First-principles data

According to DFT (r2SCAN), rhombohedral Cl3GeRb (No. 161) has an electronic permittivity by r2SCAN of 3.89. According to DFT (r2SCAN), tetragonal AlGeO6Sb (No. 102) has a volume of 9.9 Å³/atom. When BaBrF (P4/nmm) is measured, the band gap is 8.3 eV (excitation spectrum threshold). According to PBE0, matlockite-type BaBrF (P4/nmm) has a band gap by PBE0 of 6.82 eV. At the DFT-PBE level, tetragonal niobium copper silicide Nb5Cu4Si4 (No. 87) shows a formation energy of -0.51 eV/atom. At the DFT-PBE level, cubic AsO3Sb (No. 198) shows a calculated least direct gap of 3.88 eV. At the DFT-PBE level, hexagonal Li-Sn compound Li3Sn (No. 194) shows a magnetic moment of 0.00 μB/atom. Experimentally, SrFe2O4 (P21/c) has a volume of 14.32 Å³/atom (diffraction). According to r2SCAN+U, SrFe2O4 (I-4) has a volume of 15.9 Å³/atom. At the hybrid DFT (HSE06) level, monoclinic BBaHgO3 (No. 12) shows a calculated least direct gap of 3.86 eV. At the DFT (r2SCAN) level, rhombohedral rubidium barium gold carbide RbBaAuC4 (No. 160) shows a formation energy of 0.15 eV/atom. According to hybrid DFT (HSE06), orthorhombic ClO2Pa (No. 63) has a calculated band gap of 4.36 eV. At the DFT-PBE level, rhombohedral titanium niobium oxide TiNbO2 (No. 166) shows a calculated band gap of 0.00 eV. According to DFT (r2SCAN), orthorhombic LaOS (No. 64) has a bulk modulus of 93 GPa. According to DFT (r2SCAN), tetragonal barium palladium carbide BaPdC2 (No. 129) has a magnetic moment of 0.00 μB/atom. According to hybrid DFT (HSE06), tetragonal S4SbScSr4 (No. 87) has a calculated band gap of 1.58 eV. According to DFT (r2SCAN), Rb2Na3(N3)5 (P-1) has a volume of 16.9 Å³/atom. At the r2SCAN+rVV10 level, rhombohedral K-Cd-Bi compound K4CdBi2 (No. 166) shows a magnetic moment of 0.00 μB/atom.